Simulation summary

Ba2CsI2P (space group P-6m2, no. 187), +3.38% shear strain between [0001] and [11-20] / B3LYP / calculated E_gap: 2.17 eV
Sn4S5Se3, sheet, +4.8% biaxial strain in its plane / HSE06@PBE (remark: doubtful) / electron affinity (EA): 5.12 eV
Cs2LiTe3 (space group Cmcm, no. 63) / PET-OMat-S (machine-learned potential) / E_f: -0.80 eV atom⁻¹
SiSn (space group Cm) / PBE / minimum optical phonon frequency ω_min at the Γ point (imaginary modes negative): 28.84 cm^-1
Ti3VWC5 (space group R3m) / PBEsol / DOS within ~0.2 eV of E_F: 0.315 states/eV per atom
CuFeOS (space group P4/nmm, no. 129) / rev-vdW-DF2 / cell volume per atom: 13.9 Å³/atom; vs experiment: volume 15.78 Å³/atom (296 K, diffraction)
CuAu-ordered In0.5Ga0.5Sb / LAK / calculated E_gap: 0.32 eV; vs experiment: In0.5Ga0.5Sb (alloy, F-43m): band gap 0.43 eV
GeMg2O6Ti (space group R3, no. 146), +0.5% biaxial strain in the (0001) plane / PBE / lattice strain perpendicular to the (0001) planes: -0.304 %